DFT results

SevenNet-0 (machine-learned potential) predicts that Pd2Si (Fm-3m) has a mean atomic volume of 15.8 Å³ per atom. In experiments on Pd2Si (P-62m), the volume is 13.94 Å³/atom (diffraction). SevenNet-0 (machine-learned potential) predicts that CuAuO2 (R-3m) (at p = 6 GPa) has a mean atomic volume of 11.6 Å³ per atom. PBE+D3(BJ) gives antiperovskite Sr3SnO (-3% [110] uniaxial strain) a mean atomic volume of 26.4 Å³ per atom. MACE-MPA-0 (machine-learned potential) gives TaN (P63/mmc) a mean atomic volume of 10.8 Å³ per atom. Measurements on it find a volume of 9.89 Å³/atom (diffraction). PBEsol gives NbPtAl2 (Pmc21) a mean atomic volume of 15.6 Å³ per atom. MACE-MPA-0 (machine-learned potential) predicts that FeSb2 (Pnnm) (under biaxial strain of -0.75% in the (010) plane) has a mean atomic volume of 20.0 Å³ per atom. When unstrained FeSb2 (Pnnm) is measured, the volume is 20.32 Å³/atom (diffraction). PBEsol gives TaTi2C2Si (P3m1) a mean atomic volume of 12.0 Å³ per atom. MACE-MPA-0 (machine-learned potential) gives Zn2AsF (R3m) (at p = 10 GPa) a mean atomic volume of 14.5 Å³ per atom. r2SCAN gives ordered Al0.25In0.75N (Cm) (under biaxial strain of -1.5% in the (010) plane) a mean atomic volume of 14.0 Å³ per atom. MACE-MPA-0 (machine-learned potential) gives CoCu (P3m1) (under biaxial strain of +0.75% in the (0001) plane) a mean atomic volume of 11.5 Å³ per atom. SevenNet-l3i5 (machine-learned potential) predicts that MnCo4Ni3 (P-4m2) (+2% [001] uniaxial strain) has a mean atomic volume of 11.2 Å³ per atom. SevenNet-0 (machine-learned potential) gives TiW (Pm-3m) a mean atomic volume of 15.7 Å³ per atom. PBE gives double perovskite Cs2AgAsCl6 (+1.2% [001] uniaxial strain) a mean atomic volume of 29.6 Å³ per atom. PBEsol predicts that L21 NbRu2Al (at p = 3 GPa) has a mean atomic volume of 14.2 Å³ per atom. In experiments on NbRu2Al (Fm-3m) at ambient pressure, the volume is 14.43 Å³/atom (diffraction). PET-OMat-S (machine-learned potential) gives FeTaO4 (P21/c) (-1.2% [100] uniaxial strain) a mean atomic volume of 11.5 Å³ per atom. PW91 gives NiZnS2 (C2/m) a mean atomic volume of 16.7 Å³ per atom. PET-OMat-S (machine-learned potential) gives beta′-AgZn (Pm-3m) (-0.75% biaxial strain in the (001) plane) a mean atomic volume of 16.1 Å³ per atom. As measured, unstrained AgZn (Pm-3m) has a volume of 15.72 Å³/atom (diffraction). PBEsol predicts that Ti2CN (R-3m) (under biaxial strain of +2% in the (0001) plane) has a mean atomic volume of 9.9 Å³ per atom. PBEsol predicts that K3W4O12 (Im-3m) (at 8 GPa) has a mean atomic volume of 12.0 Å³ per atom. GFN1-xTB (tight binding) predicts that Ga2AlAs3 (Cm) (-1.5% [100] uniaxial strain) has a mean atomic volume of 23.1 Å³ per atom. PBE gives ZrVN2 (P4/mmm) (remark: not the ground state) a mean atomic volume of 10.8 Å³ per atom. PBEsol predicts that HfMoCN (P3m1) has a mean atomic volume of 10.9 Å³ per atom. PET-OMAD-S (machine-learned potential) gives CuAlTe2 (P3m1) (under biaxial strain of -3% in the (0001) plane) a mean atomic volume of 26.1 Å³ per atom. PET-OMat-S+D3(BJ) (machine-learned potential) predicts that Ta2Mo2O11 (R-3m) (+1.5% [11-20] uniaxial strain) has a mean atomic volume of 15.8 Å³ per atom. PBE gives Zn3GeSSe2Te (Pm) a mean atomic volume of 24.4 Å³ per atom. PBEsol gives HfZr3WC5 (R3m) (-3% [11-20] uniaxial strain) a mean atomic volume of 11.8 Å³ per atom. PET-OMAD-S (machine-learned potential) predicts that TiPtSi2 (Pmn21) has a mean atomic volume of 14.1 Å³ per atom. rev-vdW-DF2 predicts that InB7N8 (Cmm2) (at p = 4 GPa) has a mean atomic volume of 9.0 Å³ per atom. PET-OMat-S (machine-learned potential) gives LiAlSn2P4 (I-4) (at p = 1.5 GPa) a mean atomic volume of 22.8 Å³ per atom. PBEsol predicts that Ca3NbO4 (Pm-3m) has a mean atomic volume of 12.4 Å³ per atom. SevenNet-0 (machine-learned potential) gives zinc-blende Si0.5Ge0.5 (F-43m) a mean atomic volume of 21.9 Å³ per atom. rev-vdW-DF2 gives WSbI (P-6m2) a mean atomic volume of 24.1 Å³ per atom.